First-principles data

hexagonal MgIr₆Ga₆ (space group #191), under 4 GPa pressure by DFT (PBEsol) => average volume per atom 15.3 Å³ per atom
orthorhombic Ti₃GeO₈ (space group #71) by rigid-ion Morse (force field) => average volume per atom 10.2 Å³ per atom
rhombohedral CdMnSeTe (space group #160), +2% [0001] uniaxial strain by DFT-LDA (remark: not the ground state) => average volume per atom 28.5 Å³ per atom
rhombohedral PbSc₂TiO₆ (space group #155) by PET-MAD-S 1.6+D3(BJ) (machine-learned potential) => average volume per atom 12.6 Å³ per atom
monoclinic LaYRu₄P₄ (space group #12) by MACE-MPA-0 (machine-learned potential) => average volume per atom 16.5 Å³ per atom
bcc La by SCAN => average volume per atom 38.1 Å³ per atom [experimental value: La (Fm-3m): volume 37.13 Å³/atom (diffraction)]
BaPbSn2O6 (space group P4/mmm) by DFT (PBEsol) => average volume per atom 13.8 Å³ per atom
wurtzite GaP, +2% (0001) biaxial strain by GFN1-xTB (tight binding) => average volume per atom 23.2 Å³ per atom [experimental value: unstrained GaP (F-43m): volume 20.24 Å³/atom (diffraction)]
Ag2In2Si (space group Cm) by DFT-LDA => average volume per atom 18.8 Å³ per atom
orthorhombic Sr₂ZrHfO₆ (space group #38) by SevenNet-l3i5 (machine-learned potential) => average volume per atom 14.5 Å³ per atom
tetragonal TeMoO₆ (space group #123) by DFT (PBEsol) => average volume per atom 13.6 Å³ per atom
Zr6CN5 (space group P2/m), +3.6% uniaxial strain along [100] by r2SCAN meta-GGA => average volume per atom 12.5 Å³ per atom
sinoite (Si₂N₂O), +2% (001) biaxial strain by DFT (PBEsol) => average volume per atom 12.4 Å³ per atom [experimental value: unstrained Si2N2O (Cmc21): volume 11.70 Å³/atom (diffraction)]
monoclinic Tl₄GaAlSb₆ (space group #6) by PET-OMat-S (machine-learned potential) => average volume per atom 35.9 Å³ per atom
rhombohedral MgZnSSe (space group #160) by DFT (PBEsol) => average volume per atom 22.5 Å³ per atom
Mo2CoNiP2 (space group P-62m) by DFT (PBE) => average volume per atom 12.3 Å³ per atom
K2NiF4-type Sr₂HfO₄, -2% [100] uniaxial strain by DFT (PBE) => average volume per atom 15.3 Å³ per atom
trigonal Hf₂W₂AlC₃ (space group #164), +3% (0001) biaxial strain by DFT (PBE) => average volume per atom 13.9 Å³ per atom
MgZn (space group Pm-3m), at 5 GPa by DFT (PBEsol) => average volume per atom 16.0 Å³ per atom
rhombohedral CePbGa₂O₆ (space group #155), -0.75% [0001] uniaxial strain by MACE-MPA-0 (machine-learned potential) => average volume per atom 12.1 Å³ per atom
HgSiBi2 (space group P3m1) by DFT (PBEsol) => average volume per atom 33.9 Å³ per atom
cubic VFeCoGe (space group #216), -0.75% [111] uniaxial strain by PET-OMat-S (machine-learned potential) => average volume per atom 11.8 Å³ per atom
SnGeSi5C5 (space group Cm), +2% biaxial strain in the (001) plane by r2SCAN meta-GGA => average volume per atom 17.3 Å³ per atom
HfNbTa2Mo4 (space group P4/mmm) by DFT (PBEsol) => average volume per atom 16.6 Å³ per atom